Calculated properties

| Crystal | Symmetry | Case | measured | Method | Remark | Result |
|---|---|---|---|---|---|---|
| monoclinic HfLi2Au2Hg | Cm, no. 8 | - | - | hybrid DFT (HSE06) | - | E_form -0.32 eV atom⁻¹ |
| orthorhombic NbNiPd | Pmmm, no. 47 | (1+1) SL | - | WC | - | atomic volume 14.1 Å3/atom |
| tetragonal Ba2NiPtRu2Ge4 | P-4m2, no. 115 | (2+2) SL | - | DFT (PBEsol) | - | E_form -0.55 eV atom⁻¹ |
| tetragonal ZrTiPt2Ni2Cd2 | P-4m2, no. 115 | (1+1) SL | - | DFT (LDA) | doubtful: it includes the strain energy of another functional's geometry | E_form -0.48 eV atom⁻¹ |
| orthorhombic ZnSiSbAs | I2_12_12_1, no. 24 | (1+1) SL | - | hybrid DFT (HSE06) | - | ρ_calc 4.917 g/cm³; average distance from each atom to its closest neighbor 2.466 Å; unit-cell parameter a 5.820 Å; length of lattice vector b 5.883 Å; lattice constant c 11.45 Å; average distance between As and its 4 nearest neighbours 2.455 Å |
| BaCaPt4Bi2Sb2 | Pm | 1 + 1 superlattice | - | DFT (LDA) | doubtful: it includes the strain energy of another functional's geometry | E_form -0.62 eV atom⁻¹ |
| rhombohedral In2Se (indium(I) selenide) | R-3m, no. 166 | - | - | hybrid DFT (HSE06) | - | N(E) within ~0.4 eV of E_F 0.284 states/eV per atom |
| monoclinic AgLaPdPtAl2 | P2/m, no. 10 | (1+1) SL | - | DFT (PBEsol) | - | atomic volume 18.9 Å3/atom |
| LaCoInGaBi | Pmm2 | 2 + 2 superlattice | - | DFT (PBEsol) | - | N(E) within ~0.4 eV of E_F 0.682 states/eV per atom; Hill-averaged shear modulus G_H 28.38 GPa; E_VRH 75.35 GPa; Poisson's ratio (Voigt–Reuss–Hill average) 0.327; longitudinal sound velocity v_l (polycrystalline) 3.632 km s⁻¹; shear sound speed (polycrystalline) 1.840 km s⁻¹ |
| tetragonal Hf2CrCd | P4/mmm, no. 123 | - | - | MACE-MPA-0 (machine-learned potential) | - | E_form 0.01 eV atom⁻¹ |
| hexagonal BaRh3Pb2 | P6/mmm, no. 191 | - | - | DFT (r2SCAN) | doubtful: it includes the strain energy of another functional's geometry | E_form -0.30 eV atom⁻¹ |
| tetragonal Au2Ga | I4/mmm, no. 139 | - | Au2Ga (Cmc21): volume 16.81 Å³/atom (diffraction) | hybrid DFT (HSE06) | - | atomic volume 17.1 Å3/atom |
| tetragonal Hf3Ru2Ir | P4/mmm, no. 123 | - | - | SevenNet-0 (machine-learned potential) | - | E_form -0.83 eV atom⁻¹ |
| hexagonal Cu10AlIn | P-62m, no. 189 | (2+2) SL | - | mBEEF | - | calculated VBM–CBM gap 0.00 eV |
| Co2AsTe2 | - | 2D sheet | - | rVV10 | - | E_form -0.07 eV atom⁻¹ |
| PbZnSe2 | - | sheet, two layers, parallel, Se over Se | - | mBEEF | - | N(E) within ~0.2 eV of E_F 0.405 states/eV per atom |
| triclinic Pt3PdCoNiSi3Ge3 | P1, no. 1 | (2+2) SL | - | DFT (PBEsol) | - | atomic volume 14.0 Å3/atom |
| Ba3SSe2 | P-3m1 | - | - | GLLB-SC | - | calculated VBM–CBM gap 4.13 eV |
| tetragonal Rh3Ir | I4/mmm, no. 139 | - | - | PET-MAD-S 1.6 (machine-learned potential) | - | atomic volume 13.8 Å3/atom |
| hexagonal ZrVPt4Ga2 | P-6m2, no. 187 | (1+1) SL | - | DFT (LDA) | - | atomic volume 15.7 Å3/atom |
| BaSrRuNbO6 | F-43m | 1 + 1 superlattice | - | DFT (PBEsol) | - | E_form -2.56 eV atom⁻¹ |
| ZrSeHI | - | 2D sheet, parallel bilayer, Se-on-Zr stacking | - | vdW-DF-cx | doubtful | ionization energy 2.88 eV |
| orthorhombic Pt2Pd2Ni2AlGa | Pmmm, no. 47 | (1+1) SL | - | PET-OMat-S (machine-learned potential) | - | compression modulus 183 GPa |
| Ta2WTi | P4/mmm | - | - | PET-OMat-S (machine-learned potential) | - | single-crystal elastic constant C44 32.52 GPa; ω_max(Γ) of the simulation cell 224.0 cm⁻¹; Poisson's ratio (Voigt–Reuss–Hill average) 0.393; longitudinal sound velocity v_l (polycrystalline) 3.975 km s⁻¹; shear sound speed (polycrystalline) 1.672 km s⁻¹; Debye temperature Θ_D from the average sound velocity 217.3 K |
| RhAuCd2In2 | P4mm | 1 + 1 superlattice | - | r2SCAN+SOC | - | atomic volume 22.1 Å3/atom |
| monoclinic K2ZrTiO6 | P2/m, no. 10 | (2+2) SL | - | rMS-RPBEl | doubtful | hole effective mass (harmonic mean over directions) 4.319 mₑ |
| HfMn2AsP | Pmmn | 2 + 2 superlattice | - | PET-OMat-S (machine-learned potential) | - | compression modulus 173 GPa |
| tetragonal Sr2Au3Al4As | P-4m2, no. 115 | - | - | DFT (PBEsol) | - | calculated VBM–CBM gap 0.00 eV |
| monoclinic HgCdS2 | Cm, no. 8 | - | - | DFT (PBEsol) | - | E_form -0.39 eV atom⁻¹ |
| MnRuAs4 | P2/m | - | - | DFT (r2SCAN) | - | atomic volume 17.1 Å3/atom |
| SrCaTi2O6 | P4/mmm | 1 + 1 superlattice | - | hybrid DFT (HSE06) | - | median of the optical transition energies 8.517 eV |
| monoclinic ZnSiPSb | Cc, no. 9 | - | - | hybrid DFT (HSE06) | - | unit-cell parameter a 8.122 Å; length of lattice vector b 8.126 Å; lattice constant c 6.792 Å; ρ_calc 4.465 g/cm³; average distance from each atom to its closest neighbor 2.372 Å; cell angle beta (conventional cell) 125.2 degrees |